With hybrid DFT (HSE06), we obtain for FeNi$_{7}$B$_{4}$ [#35] (remark: doubtful) an atomic volume of 8.8 Å3/atom.
Calculations on B2Al4Sb3As3 [P3m1] with optPBE-vdW yield an atomic volume of 23.2 Å3/atom.
Calculations on Np$_{2}$Rh$_{2}$In [#127] with PET-OMat-S (machine-learned potential) yield an atomic volume of 20.9 Å3/atom.
Calculations on CrMoP2 [P-3m1] with PET-OMat-S (machine-learned potential) yield an atomic volume of 13.5 Å3/atom.
With DFT (r2SCAN), we obtain for Y$_{2}$CuAgSe$_{4}$ [#6] an atomic volume of 24.7 Å3/atom.
Calculations on HgGaCl$_{4}$ [#2] (ε_[100] = -2.4%, uniaxial) with r2SCAN+D3(BJ) yield an atomic volume of 26.5 Å3/atom.
With SevenNet-l3i5 (machine-learned potential), we obtain for Mg$_{3}$Be$_{2}$Se$_{3}$Te$_{2}$ [#160] (external pressure of 4 GPa) an atomic volume of 19.5 Å3/atom.
Experiment gives Si (Fd-3m) a volume of 20.02 Å³/atom (298 K, diffraction). Calculations on 2H-Si with DFT-PBEsol yield an atomic volume of 20.1 Å3/atom.
With DFT (r2SCAN), we obtain for PdNi$_{5}$Te$_{6}$Se$_{2}$ [#160] (ε$_{biax}$ = +2% in the (0001) plane) an atomic volume of 21.6 Å3/atom.
Calculations on Sc7BiO4Te8 [I4mm] with SevenNet-l3i5 (machine-learned potential) yield an atomic volume of 24.3 Å3/atom.
Calculations on Lu$_{2}$CCl$_{2}$ [#166] (ε_[1$\bar{1}$00] = +2%, uniaxial) with r2SCAN+D3(BJ) yield an atomic volume of 20.3 Å3/atom.
Experiment gives unstrained WO3 (P6/mmm) a volume of 14.99 Å³/atom (diffraction). With DFT (LDA), we obtain for h-WO$_{3}$ [#191] (ε$_{biax}$ = +2% in the (11$\bar{2}$0) plane) an atomic volume of 15.2 Å3/atom.
Calculations on Sc$_{2}$Ir$_{3}$Pb$_{2}$ [#160] with DFT (r2SCAN) yield an atomic volume of 19.2 Å3/atom.
Calculations on Cs2Rb2HgSb2 [R-3m] with DFT (r2SCAN) yield an atomic volume of 53.0 Å3/atom.
With DFT-PBEsol, we obtain for WGeO$_{4}$ [#52] an atomic volume of 13.1 Å3/atom.
With DFT (r2SCAN), we obtain for Ir3Ge [Fm-3m] an atomic volume of 14.6 Å3/atom.